Calculated properties

When HfNb₃N₄ in Imm2, No. 44 is calculated with PET-OMat-S (machine-learned potential), the Hill-averaged shear modulus G_H is 159.7 GPa, the polycrystalline Young's modulus (Hill) is 408.1 GPa, the ν_VRH is 0.278, the isotropic aggregate V_P is 7.350 km/s, the shear sound speed (polycrystalline) is 4.079 km/s and the Θ_D (elastic) is 606.4 K.

We ran DFT (PBE) on K₂NaNb₃O₉ in P3m1, No. 156 and found that its mass density is 4.404 g/cc, its average distance from each atom to its closest neighbor is 2.056 Å, its a is 5.699 Å, its c is 7.022 Å, its mean interatomic distance between potassium and its 12 nearest neighbouring atoms is 2.861 Å and its mean interatomic distance between sodium and its 12 nearest neighbouring atoms is 2.861 Å.

We ran HSE06@PBE on the (112̄0) surface of Cs₃HBr₂ in P6̄m2, No. 187 (9.8 Å thick layer) and found that its E_vac − E_CBM is 1.10 eV.

When PtCu₅ in C2/m, No. 12 is calculated with DFT (PBEsol), the average DOS within approximately ±0.2 eV of the Fermi level is 0.324 states/eV per atom.

When YScIn₂N₄ in R3̄m, No. 166 is calculated with hybrid DFT (HSE06), the calculated largest spacing between adjacent energy levels near the Fermi level is 2.839 eV and the calculated E_LUMO − E_HOMO is 2.839 eV.

When MnFeCo6Pt2Ni6 in I-42m is calculated with DFT (PBE), the net spin moment is 1.21 μ_B/atom.

Measurements on VTe2 (P-3m1) find a work function of 4.7 eV (film, 1 layer, (001) face, 300 K, synchrotron photoemission). We ran PBE+D3(BJ) on a freestanding sheet of 1T-VTe₂ (1-layer-thick film) and found that its workfunction is 4.49 eV.

We ran DFT (PBE) on AgCuNiSn in Pmn2₁, No. 31 and found that its a is 4.458 Å, its lattice parameter b is 4.642 Å, its c is 5.989 Å, its mass density is 9.345 g/cc, its average distance from each atom to its closest neighbor is 2.682 Å and its minimum interatomic distance is 2.670 Å.

When the (010) surface of TaWMo in Fmm2, No. 42 (4.6 Å thick layer) is calculated with DFT (PBE), the average DOS within approximately ±0.2 eV of the Fermi level is 1.193 states/eV per atom.

Measurements on GeO2 (P41212) find a = 4.99, c = 7.06 Å (α-cristobalite type). Measurements on GeO2 (amorphous) find a density of 3.6 g/cm³. When cristobalite-type GeO₂ in P4₁2₁2, No. 92 is calculated with DFT (PBE), the a is 5.097 Å, the c is 7.304 Å and the mass density is 3.662 g/cc.

We ran DFT (r2SCAN) on GaAlSb2 in Cm (remark: doubtful: it includes the strain energy of another functional's geometry) and found that its formation energy is -0.24 eV per atom.

When a neutral indium-on-antimony antisite defect in InSb in P3m1, No. 156 (36-atom host supercell) is calculated with DFT (PBE), the average outward relaxation of the first-neighbor shell around the defect is -0.009 Å and the greatest distance moved by any host atom is 0.067 Å.

We ran DFT (PBE) on the (010) surface of CaZrGa₂Pb₂ in Amm2, No. 38 (8.7 Å thick layer) and found that its workfunction is 3.75 eV.

When the (100) surface of CoNi₃Si₄ in P2₁/m, No. 11 (7.7 Å thick layer) is calculated with vdW-DF-cx, the workfunction is 5.15 eV.

We ran rev-vdW-DF2 on the (001) surface of S-phase MgCuAl₂ (10.6 Å thick layer) and found that its average DOS within approximately ±0.2 eV of the Fermi level is 0.453 states/eV per atom.

When a sheet of Sb2STe2 in R3m (1 layer) is calculated with BLYP (remark: doubtful), the valence band maximum below the vacuum level is 4.58 eV.

We ran PET-OMat-S (machine-learned potential) on Bi₃Fe₃S₈ in R3̄m, No. 166 and found that its formation energy is -0.20 eV per atom.

When the (0001) surface of HfNi₃ in R3̄m, No. 166 (6.3 Å thick layer) is calculated with DFT (r2SCAN), the average DOS within approximately ±0.2 eV of the Fermi level is 0.872 states/eV per atom.

When the (112̄0) surface of ordered W₀.₅Mo₀.₅B₂ in R3m, No. 160 (4.5 Å thick layer) is calculated with PET-MAD-S 1.6 (machine-learned potential), the surface energy per unit area is 3.05 J/m^2.

We ran hybrid DFT (HSE06) on MgZn₂Te₃ in P4̄m2, No. 115 and found that its calculated largest spacing between adjacent energy levels near the Fermi level is 2.441 eV and its calculated E_LUMO − E_HOMO is 2.441 eV.

When the (100) surface of Zn3SSe2 in Cmc21 (17.6 Å film) is calculated with DFT (PBEsol), the calculated smallest direct gap is 1.886 eV.

When NbWS₃Se in P3m1, No. 156 is calculated with optB88-vdW (remark: doubtful), the average DOS within approximately ±0.4 eV of the Fermi level is 0.395 states/eV per atom.

We ran DFT (LDA) on the (0001) surface of hexagonal close-packed Pb (8.8 Å thick layer) and found that its average DOS within approximately ±0.2 eV of the Fermi level is 0.911 states/eV per atom.

We ran optB88-vdW on the (001) surface of rock-salt MnO in Fm-3m (8.7 Å film) (remark: not the ground state) and found that its average DOS within approximately ±0.2 eV of the Fermi level is 0.324 states/eV per atom, its electron spin polarization in an energy window around E_F is 23.09 % and its maximum site-projected spin moment is 4.553 μ_B.

We ran vdW-DF-cx on a freestanding sheet of ordered GaTe₀.₅Se₀.₅ in P3̄m1, No. 164 (3-layer slab) (remark: doubtful) and found that its E_vac − E_CBM is 4.35 eV.

When a neutral nitrogen vacancy in AlBNP in R3m, No. 160 (vs. pure elements, 28 atoms/cell) is calculated with PET-OMat-S+D3(BJ) (machine-learned potential), the energy of formation is 4.67 eV.

When the (001) surface of Ti₄VCN₄ in Immm, No. 71 (7.4 Å thick layer) is calculated with DFT (PBE), the workfunction is 3.24 eV.

When Pb6Te2SeS3 in C2/m is calculated with DFT (PBEsol), the V/N is 28.6 A^3/atom.

We ran DFT (PBEsol) on TaSiC₂ in P3m1, No. 156 and found that its average DOS within approximately ±0.2 eV of the Fermi level is 0.280 states/eV per atom, its Hill-averaged shear modulus G_H is 91.52 GPa, its polycrystalline Young's modulus (Hill) is 240.4 GPa, its elastic constant C11 is 379.9 GPa, its elastic constant C12 is 112.4 GPa and its elastic constant C13 is 135.4 GPa.

When CaMg₄O₅ in R3̄m, No. 166 is calculated with PBE0, the calculated largest spacing between adjacent energy levels near the Fermi level is 6.819 eV and the calculated E_LUMO − E_HOMO is 6.819 eV.

When a freestanding sheet of Fe₂PCl in P4mm, No. 99 (3-layer slab) is calculated with DFT (LDA) (remark: doubtful), the workfunction is 3.86 eV.

We ran DFT (PBEsol) on the (112̄0) surface of CoPd in P6̄m2, No. 187 (7.9 Å thick layer) and found that its workfunction is 4.69 eV.